DFT results

r²SCAN run on (001) CdAs surface (Pbca), d_slab = 8.2 Å finished: electron affinity χ = 3.80 eV
PBEsol run on (010) Ga2AlAsSb2 surface (Imm2), d_slab = 4.2 Å finished: electron affinity χ = 3.90 eV
PBE run on (100) zirconium titanate surface (C2/m), d_slab = 10.3 Å finished: electron affinity χ = 4.04 eV
optB88-vdW run on (010) Sc5InN6 surface (C2/m), d_slab = 14.5 Å finished: electron affinity χ = 3.38 eV
LDA run on (11-20) anti-CdCl2-type cesium oxide surface, d_slab = 8.2 Å finished: electron affinity χ = 1.68 eV; vs measured: Cs2O (R-3m): electron affinity 0.6 eV
PBE+D3(BJ) run on CsGaS2-mC16 (C2/c), (001) surface, 5.5 Å film finished: electron affinity χ = 2.18 eV
HSE06@PBE run on (010) monoclinic sodium hydroxide surface (P2_1/m), d_slab = 8.4 Å finished: electron affinity χ = 1.34 eV
PBEsol+D3 run on (010) Na2ZnSnO4 surface (C2/m), d_slab = 7.9 Å finished: electron affinity χ = 3.59 eV
r²SCAN run on zincite (zinc oxide), (10-10) face, d_slab = 11.2 Å finished: electron affinity χ = 4.71 eV; vs measured: electron affinity 4.6 eV ((10-10) face)
PBE run on (010) MgSnO2 surface (P2_1/m), d_slab = 7.0 Å finished: electron affinity χ = 2.86 eV
PBE run on (11-20) CdHgSTe surface (R3m), d_slab = 8.7 Å finished: electron affinity χ = 4.38 eV
r2SCAN+D3(BJ) run on SnZnSe2 (R3m), two-dimensional (2D) nanosheet, 4-layer-thick film (remark: doubtful) finished: electron affinity χ = 6.38 eV
BLYP run on (010) tantalum pentoxide surface (Cmmm), d_slab = 19.5 Å finished: electron affinity χ = 4.23 eV; vs measured: Ta2O5 (phase not stated): electron affinity 3.3 eV
HSEsol run on geikielite (magnesium titanate) (R-3), (0001) face, d_slab = 18.7 Å finished: electron affinity χ = 1.47 eV
LDA run on (11-20) wurtzite zinc sulfide surface, d_slab = 7.6 Å finished: electron affinity χ = 3.80 eV; vs measured: ZnS (phase not stated): electron affinity 3.9 eV (300 K)
LDA run on (101) TiBrCl surface (P4/nmm), d_slab = 10.8 Å finished: electron affinity χ = 4.04 eV